First-principles data

zinc-blende gallium monophosphide(110) in F4̄3m, 5.8 Å film; r²SCAN; ionisation energy 5.65 eV [experiment: ionisation energy = 6.01 eV ((110) face)]
FePtPdNi in Pmmm; GGA-PBEsol; bulk modulus B 224 GPa